optB88-vdW gives VMo3 (space group Fm-3m) (at 5 GPa) an elastic constant C44 of 86.58 GPa, a Poisson's ratio (Hill average) of 0.321, a longitudinal speed of sound in a polycrystal of 6.597 km/s, a transverse speed of sound in a polycrystal of 3.386 km/s and an elastic Debye temperature of 458.2 K.
DFT-LDA gives Zr₃TiSe₈ (space group R-3m, no. 166) (at a pressure of 1 GPa) (remark: doubtful) a density of states within about 0.4 eV of the Fermi level of 0.209 states/eV per atom.
HSE12s gives Co₃Pd₄Ni (space group Pmm2, no. 25) (+1% [010] uniaxial strain, lateral dimensions fixed) a theoretical band gap of 0.0 eV.
r2SCAN meta-GGA gives ZrPd₃Te₂Se₆ (space group P1, no. 1) a density of states within about 0.4 eV of the Fermi level of 0.324 states/eV per atom.
vdW-DF gives LaZr₂Ru₂ (space group I4/mmm, no. 139) a theoretical band gap of 0.0 eV.
r2SCAN meta-GGA predicts that GeO2 (space group Pbca) (on the lattice of TiO2) has a hole mass (harmonic mean over directions) of 2.977 m_e and a median energy of the optical transitions of 9.457 eV.
DFT-LDA gives tiemannite (mercury selenide) a theoretical band gap of 0.0 eV. In experiments on it, the band gap is 0.0 eV (zero-gap material).
HSE06 hybrid DFT predicts that YCo₂Sb₂ (space group I4/mmm, no. 139) (remark: doubtful: it includes the strain energy of another functional's geometry) has a formation energy of -0.4 eV per atom.
r2SCAN meta-GGA gives LaCo₂GeSb (space group P4/nmm, no. 129) a net magnetic moment of 0.2 μB per atom.
DFT (PBEsol) gives Ti₅In₂N₃ (space group R-3m, no. 166) a formation energy of -1.4 eV per atom.
HSE06 hybrid DFT predicts that BaSn₆ (space group Cmcm, no. 63) has a volume of 34 Å³ per atom.
DFT (PBEsol) predicts that Nb₁₀Pb₇ (space group P-31m, no. 162) has a lowest optical phonon at the zone centre (negative if imaginary) of 44.83 cm⁻¹.
HSE06 hybrid DFT predicts that silver thiophosphate (space group Pmn2₁, no. 31) (-3.6% [010] uniaxial strain, lateral dimensions fixed) has a theoretical band gap of 2.4 eV. Experiment gives unstrained Ag3PS4 (Pmn21) a band gap of 2.43 eV (powder, diffuse reflectance).
PBEsol+DMFT predicts that PtVMoS₆ (space group Cm, no. 8) has a largest lasting moment of a d shell in the paramagnet of 0.193 μB, a largest instantaneous moment of a d shell of 1.781 μB and a mass enhancement of the quasiparticles of 1.136.
AM05 predicts that Au₅Zn (space group P-62m, no. 189) has a lowest optical phonon at the zone centre (negative if imaginary) of 55.29 cm⁻¹.
r2SCAN meta-GGA gives CsKNa₂Te₂ (space group P4mm, no. 99) a lattice constant a of 5.211 Å, a lattice constant c of 8.442 Å, a density of 3.428 g/cm³ and a mean distance to the nearest neighbour of 3.356 Å.
optB88-vdW gives C₁₈H₁₂AgS₁₂ (space group P-1, no. 2) (remark: doubtful: it includes the strain energy of another functional's geometry) a formation energy of 0.0 eV per atom.
r2SCAN meta-GGA predicts that FeRhPdMn (space group I-4m2, no. 119) (remark: doubtful: it relaxed to a cell whose proportions differ from the given one's by over 8%) has a density of states within about 0.2 eV of the Fermi level of 0.419 states/eV per atom, a mean Fermi velocity of 4.747 10⁵ m/s, a spin polarisation near the Fermi level of 23.87 % and a largest spin moment on one atom of 4.031 μB.
HSE06 hybrid DFT predicts that tungsten digermanide (space group I4/mmm, no. 139) (-1.2% isotropic strain within the (110) plane) has a density of states within about 0.2 eV of the Fermi level of 0.090 states/eV per atom, an energy relative to the unstrained cell of 7.119 meV/atom and a mean in-plane stress, positive in tension of -6.513 GPa.
PET-OMat-S (machine-learned potential) gives YOs2 (space group Fd-3m) a longitudinal speed of sound in a polycrystal of 4.116 km/s, a transverse speed of sound in a polycrystal of 1.393 km/s and an elastic Debye temperature of 179.3 K. When YOs2 (hexagonal Laves C14, MgZn2-type, P63/mmc) is measured, the Debye temperature is 291 K (calorimetric, low-temperature heat capacity).
r2SCAN meta-GGA predicts that yttrium disilicide (space group P6/mmm, no. 191) (+2% [0001] uniaxial strain, lateral dimensions fixed) has a density of states within about 0.2 eV of the Fermi level of 0.553 states/eV per atom, a mean Fermi velocity of 7.373 10⁵ m/s, an energy relative to the unstrained cell of 3.241 meV/atom and a uniaxial stress, positive in tension of 2.728 GPa.
HSE06 hybrid DFT predicts that Cu₂Al₄AsPSe₄ (space group C222, no. 21) (remark: doubtful: it includes the strain energy of another functional's geometry) has a formation energy of -0.8 eV per atom.
optPBE-vdW predicts that SrLiSb (space group P63/mmc) has a formation energy of -1.0 eV per atom.
rMS-RPBEl predicts that Cr3Si-type trimolybdenum silicide (-1.5% isotropic strain within the (001) plane) has a reflectance at 589 nm of 58.42 %, a refractive index at 589 nm of 4.408, an extinction coefficient at 589 nm of 3.628, a refractive index at 193 nm of 1.861 and an extinction coefficient at 193 nm of 2.764.